Simulation summary

| formula | space group | case | functional | remark | enthalpy of formation [eV/atom] | measured |
|---|---|---|---|---|---|---|
| Pt2Co5Fe7 | Cmmm, orthorhombic | - | optB88-vdW | doubtful: it includes the strain energy of another functional's geometry | 0.0 | - |
| SnSiGe2O8 | P-1 | - | SevenNet-0 (machine-learned potential) | - | -1.9 | - |
| ScAgSn | P-62m | - | r2SCAN meta-GGA | doubtful: it includes the strain energy of another functional's geometry | -0.5 | - |
| Ga2Se3 | R-3c, rhombohedral | - | MS2 | doubtful: it includes the strain energy of another functional's geometry | -0.4 | Ga2Se3 (phase not stated): formation enthalpy = -406 kJ/mol (298 K, emf cell) |
| vacancy-ordered double perovskite ZrRb2Cl6 | Fm-3m, cubic | - | r2SCAN meta-GGA | - | -2.3 | - |
| luzonite Al0.25Ga0.75As | - | - | DFT (PBEsol) | - | -0.3 | - |
| In2AlGaSb4 | I-4 | - | PET-OMAD-S (machine-learned potential) | - | -0.1 | - |
| PtFeSb | P-62m, hexagonal | - | DFT-LDA | doubtful: it includes the strain energy of another functional's geometry | 0.2 | - |
| Ge2BiSb3Te8 | Pm, monoclinic | - | DFT-LDA | doubtful: it includes the strain energy of another functional's geometry | -0.1 | - |
| C49-TiSi2 | - | - | rev-vdW-DF2 | doubtful: it includes the strain energy of another functional's geometry | -0.5 | TiSi2 (Fddd): formation enthalpy = -170 kJ/mol (give or take 0.029, by high-temperature calorimetry) |
| NbScN2O | Cmmm, orthorhombic | - | r2SCAN meta-GGA | - | -2.1 | - |
| AlCu3 | Pmmn, orthorhombic | - | PET-OMat-S (machine-learned potential) | - | -0.2 | AlCu3 (phase not stated): formation enthalpy = -16.8 kcal/mol (298 K) |
| AuNa3 | Fm-3m, cubic | - | PET-OMat-S (machine-learned potential) | - | -0.2 | - |
| ordered AlP0.5As0.5 | Pm, monoclinic | - | LAK | doubtful: it includes the strain energy of another functional's geometry | -0.7 | - |
| Bi4P4TeS5 | P2/m, monoclinic | - | AM05 | - | 0.1 | - |
| Pb3SnS2Se2 | - | nanosheet | DFT (PBEsol) | - | -0.4 | - |